With PBE0, we obtain for TiSnGeSiO8 [P1, no. 1] a computed band gap of 5.9 eV.
With PBEsol, we obtain for antiperovskite Sc3AlC [Pm-3m] a computed band gap of 0.0 eV.
With r2SCAN+D3(BJ)-ATM, we obtain for Zr4S5O3 [Pm, no. 6] a computed band gap of 1.0 eV.
In experiments on bulk SiO2 (amorphous, fused silica), the band gap is 9.0 eV (298 K). Calculations on the (001) surface of alpha-cristobalite SiO2 [P43212] (5.2 Å film) with r²SCAN yield a computed band gap of 4.0 eV.
With r2SCAN+rVV10, we obtain for a slab model of the (100) surface of strontium tin phosphide SrSnP (slab thickness of about 9 Å, indexed in the ordered cell, Sn atoms nearest the surface replaced with Cd) a computed band gap of 0.0 eV.
Calculations on ScInAlN3 [P3m1] with HSE03 yield a computed band gap of 2.7 eV.
Measurements on bulk Ru (phase not stated) find a band gap of 0 eV (a metal, no gap). Calculations on the (111) surface of face-centered cubic elemental ruthenium (d_slab = 13.0 Å) with LDA yield a computed band gap of 0.0 eV.
In the lab, ZnS0.4Se0.6 (alloy, F-43m) shows a band gap of 2.83 eV (film, optical transmittance). With PBE+D4, we obtain for Zn5S2Se3 [I-4m2, no. 119] a computed band gap of 1.4 eV.